crystal, space group, case, functional, remark, result, measured
KAg2PO3S, Cm, cell parameters taken from KNa2PO3S, r2SCAN meta-GGA, without LO-TO splitting, highest zone-center phonon 1046 cm⁻¹, -
GaS (gallium monosulfide), R-3m, strained +2.25% in shear between [1-100] and [0001], PBEsol+D3, -, calculated band gap 1.50 eV, "GaS (3-layer polytype, R-3m): band gap 2.55 eV (film, room-temperature photoluminescence)"
KZnSb, P6_3/mmc, -, MS2, doubtful: it includes the strain energy of another functional's geometry, formation energy -0.36 eV per atom, -
ZrNiCuAl, F-43m, -, DFT (PBEsol), -, lowest optical phonon at the zone centre (negative if imaginary) 121.2 cm⁻¹, -
NiAs-type palladium monotelluride, -, -0.75% [0001] uniaxial strain, HSE06 hybrid DFT, -, lowest optical phonon at the zone centre (negative if imaginary) 75.61 cm⁻¹, -
CaRh2GaSi, I4mm, -, r2SCAN meta-GGA, -, lowest optical phonon at the zone centre (negative if imaginary) 155.8 cm⁻¹, -
SnO (tin(II) oxide), Pmn2_1, strained +0.75% in shear between [100] and [010], rVV10, -, lowest optical phonon at the zone centre (negative if imaginary) 93.68 cm⁻¹, -
La4Al3PtGe4, C2, -, PET-OMAD-S (machine-learned potential), -, transverse speed of sound in a polycrystal 2.251 km/s; elastic Debye temperature 264.0 K, -
Si2CGe, Fmm2, "-2.4% uniaxial strain along [001], other dimensions held", MACE-MPA-0 (machine-learned potential), -, "energy relative to the unstrained cell 3.410 meV/atom; uniaxial stress, positive in tension -2.936 GPa", -
Sr2BaCd, P4mm, -, r²SCAN+SOC, -, volume 46.9 Å³ per atom, -
Fe2Co2PtNi, P4/mmm, -, HSE06 hybrid DFT, without LO-TO splitting, highest zone-center phonon 285 cm⁻¹, -
SrHfIrAl, F-43m, -, PET-OMat-S (machine-learned potential), -, bulk modulus 108 GPa, -
SrScAu2Ga2, P-3m1, -, MACE-MPA-0 (machine-learned potential), -, lowest optical phonon at the zone centre (negative if imaginary) 54.25 cm⁻¹, -
TlIn4I4Br, Immm, -, DFT (PBEsol), -, shear modulus (Hill average) 6.61 GPa; Young's modulus (Hill average) 17.68 GPa; highest zone-centre vibration of the computed cell 89.67 cm⁻¹; energy of mixing from TlIn4I5 and TlIn4Br5 in the Immm structure 2.659 meV/atom; Poisson's ratio (Hill average) 0.338; longitudinal speed of sound in a polycrystal 2.238 km/s, -
AgCuAl2Te4, I-4, under biaxial strain of +1% in the (100) plane, HSE06 hybrid DFT, -, calculated band gap 2.02 eV, -
SnWSSe3, P3m1, -, rVV10, -, lowest optical phonon at the zone centre (negative if imaginary) -28.48 cm⁻¹, -
K2RbTlI4, P2/m, -, r2SCAN meta-GGA, doubtful, hole mass (harmonic mean over directions) 2.079 m_e, -
PbAg2Se2, P-3m1, -, PET-MAD-S 1.6 (machine-learned potential), -, lowest optical phonon at the zone centre (negative if imaginary) 47.38 cm⁻¹, -
Hf3TiSe8, C2/m, -, DFT (PBEsol), -, volume 23.4 Å³ per atom, -
Hf4Cr, I4/m, -, OFR2, doubtful: it includes the strain energy of another functional's geometry, formation energy 0.10 eV per atom, -
CuPN2, I-42d, +0.75% [110] uniaxial strain, r2SCAN meta-GGA, without LO-TO splitting, highest zone-center phonon 1026 cm⁻¹, -
Ca2CrN2, C2/m, -, DFT (PBEsol), -, lowest optical phonon at the zone centre (negative if imaginary) 147.1 cm⁻¹, -
CsRb2As, Fm-3m, -, SCAN+rVV10, -, hole mass (harmonic mean over directions) 0.870 m_e, -
AlN, P42/mnm, -3% uniaxial strain along [110], DFT (PBEsol), -, "energy relative to the unstrained cell 8.896 meV/atom; uniaxial stress, positive in tension -8.580 GPa", -
V8Rh, I4/mmm, -1.2% [001] uniaxial strain, HSE06 hybrid DFT, -, "density of states within about 0.2 eV of the Fermi level 0.868 states/eV per atom; energy relative to the unstrained cell 1.795 meV/atom; uniaxial stress, positive in tension -2.688 GPa", -
Mg2CdNi3Zn2, Immm, -, DFT (PBEsol), -, lowest optical phonon at the zone centre (negative if imaginary) 83.80 cm⁻¹, -
Ca2Pd4SiGeP2, Amm2, -, HSE06 hybrid DFT, -, volume 17.3 Å³ per atom, -
RbNaHgF6, P312, -, optPBE-vdW, -, volume 19.8 Å³ per atom, -
InScB2As4, I-42m, -, r2SCAN meta-GGA, -, formation energy -0.13 eV per atom, -
Ir2Pt, Immm, -, HSE06 hybrid DFT, -, volume 14.3 Å³ per atom, -
Cu2Ga2SeTe3, C2, under biaxial strain of -2.4% in the (001) plane, DFT (PBEsol), -, volume 24.7 Å³ per atom, -
Ti2VMoN2, Imm2, -, PET-OMAD-S (machine-learned potential), without LO-TO splitting, highest zone-center phonon 692 cm⁻¹, -